Computed values

A (110) film of BaPdGa (about 10 Å thick (on the ordered crystal's own axes)) was studied in BEEF-vdW, where its calculated band-gap energy equals 0.00 eV.

The (10-10) surface of Be3N2 in P63/mmc (9.8 Å film) was studied in DFT-PBEsol, where its calculated band-gap energy equals 2.86 eV. Measurements on Be3N2 (Ia-3) find a band gap of 3.8 eV (film, ellipsometry).

Within DFT-HSE06, a Ba2TiS3Se(010) slab in Immm (9.8 Å slab) is found to have a calculated band-gap energy of 1.26 eV.

a CuI2Br(110) slab in P21/m (11.2 Å slab) was studied in r²SCAN+D3(BJ)-ATM (remark: doubtful: a missing or small moment may come from starting with too little spin, or none), where its calculated band-gap energy equals 0.00 eV.

Ca6Cu2N4SO in I4/mmm was studied in HISS, where its calculated band-gap energy equals 0.00 eV.

Within DFT-HSE06, BiSb5Te8 in Immm is found to have a calculated band-gap energy of 0.00 eV.

Within BEEF-vdW, an IrPdCuGa(110) slab in F-43m (6.3 Å slab) is found to have a calculated band-gap energy of 0.00 eV.

Within HSEsol+SOC, an AuInSn(110) slab in F-43m (7.0 Å slab) is found to have a calculated band-gap energy of 0.00 eV.